Computed values

| formula | symmetry | system | theory | remark | result | experimental value |
|---|---|---|---|---|---|---|
| tetragonal lead tin sulfide (PbSn4S5) | I4/mmm | +0.75% biaxial strain in the (001) plane | PET-OMAD-S (machine-learned potential) | - | cell volume per atom 24.4 Å³ per atom | - |
| orthorhombic SnGeSi | Imm2 | +1% uniaxial strain along [100] | PET-OMAD-S (machine-learned potential) | - | cell volume per atom 25.4 Å³ per atom | - |
| low cristobalite (SiO2) | - | +1% biaxial strain in the (100) plane | Tersoff (force field) | - | cell volume per atom 15.5 Å³ per atom | unstrained SiO2 (P41212): volume = 14.27 Å³/atom (diffraction) |
| ScB3N4 | P-6m2 | - | MACE-MPA-0 (machine-learned potential) | doubtful: it includes the strain energy of another functional's geometry | formation enthalpy 0.10 eV/atom | - |
| La2YAl3O9 | P-3m1 | -0.8% uniaxial strain along [11-20] | r2SCAN+D3(BJ)-ATM | - | effective mass of electrons 0.52 mₑ | - |
| monoclinic hafnium niobium titanium oxide (HfNbTi2O8) | Cm | +1.5% biaxial strain in the (001) plane, other dimensions held | PBEsol | - | calculated electronic band gap 0.00 eV | - |
| rhombohedral InGaAsSb | R3m | - | PW91 | - | cell volume per atom 30.2 Å³ per atom | - |
| orthorhombic gallium aluminum nitride (GaAlN2) | Pmn21 | - | PBE | - | cell volume per atom 11.2 Å³ per atom | - |
| monoclinic platinum palladium silicide (Pt3PdSi4) | Pm | - | r²SCAN | doubtful: it includes the strain energy of another functional's geometry | formation enthalpy -0.65 eV/atom | - |
| Ga2SeS | - | sheet | WC | - | calculated electronic band gap 2.26 eV | - |
| tetragonal hafnium zirconium niobium nitride (Hf2Zr2NbN5) | I4/mmm | -1% biaxial strain in the (110) plane | PBE | - | lattice parameter along the a axis 3.192 Å; lattice parameter c 22.56 Å; ρ_calc 10.15 g/cm3; average nearest-neighbor distance ⟨dNN⟩ 2.225 Å; shortest center-to-vertex distance in the N coordination polyhedron 2.182 Å; largest N–ligand distance in the first coordination shell 2.314 Å | - |
| Te3O4 | Pmmm | at 6 GPa | PBE+D3(BJ) | - | cell volume per atom 19.4 Å³ per atom | - |
| Ti5Al2C3 MAX phase | - | - | LDA | - | D(E) averaged from about 0.2 eV below to about 0.2 eV above EF 0.345 states/eV per atom | - |
| orthorhombic Si2N2O | Cmc21 | -2.4% biaxial strain in the (010) plane | PBEsol | - | softest optical mode frequency at q = 0 (negative if unstable) 191.5 1/cm | - |
| tetragonal NbGa3 intermetallic | I4/mmm | - | PBE | - | softest optical mode frequency at q = 0 (negative if unstable) 81.59 1/cm | - |
| orthorhombic CSi5 | Imm2 | at 2 GPa | LDA | - | D(E) averaged from about 0.2 eV below to about 0.2 eV above EF 0.074 states/eV per atom | - |